r2SCAN gives HfVO₄ (space group Pc, No. 7) (-2% biaxial strain in the (001) plane) a volume of 10.3 Å³/atom.
MACE-MPA-0 (machine-learned potential) gives CoAg₃ (space group R-3m, No. 166) a volume of 16.4 Å³/atom.
PBEsol gives YAlN2 (space group C2) a volume of 13.7 Å³/atom.
LDA gives Ge₂SbGaTe₅ (space group P3m1, No. 156) a volume of 26.3 Å³/atom.
r2SCAN predicts that GeSiO₄ (space group Cmmm, No. 65) has a volume of 8.6 Å³/atom.
r2SCAN gives Zr₃Ga₂ (space group P4/mbm, No. 127) a volume of 19.9 Å³/atom. Measurements on it find a volume of 19.94 Å³/atom (diffraction).
PBE gives ZnBi₂O₆ (space group P4₂/mnm, No. 136) (+2% biaxial strain in the (001) plane) a volume of 13.8 Å³/atom.
CHGNet 0.3.0 (machine-learned potential) predicts that iridium monosilicide (space group P2₁3, No. 198) (-0.5% uniaxial strain along [001]) has a volume of 13.6 Å³/atom. Experimentally, unstrained IrSi (Pnma) has a volume of 13.99 Å³/atom (diffraction).
PBE predicts that ScTiN₂ (space group P4mm, No. 99) has a volume of 10.5 Å³/atom.
PBE gives sodium chromium oxide (space group C2/m, No. 12) a volume of 10.4 Å³/atom.
revPBE predicts that GeAl₂SiO₆ (space group P-6m2, No. 187) (at 3 GPa) has a volume of 10.8 Å³/atom.
PBEsol predicts that Ba2CaAs2 (space group Cmc21) has a volume of 34.6 Å³/atom.
GFN1-xTB (tight binding) gives Ag₃AuCl₄ (space group P-43m, No. 215) a volume of 27.7 Å³/atom.
r2SCAN gives Zr₃TiS₈ (space group Pmm2, No. 25) a volume of 24.3 Å³/atom.
PBE gives LaAlTa₂O₈ (space group C2, No. 5) (+2% biaxial strain in the (100) plane) a volume of 13.9 Å³/atom.
PBEsol gives chalcopyrite cadmium germanium diarsenide a volume of 25.0 Å³/atom.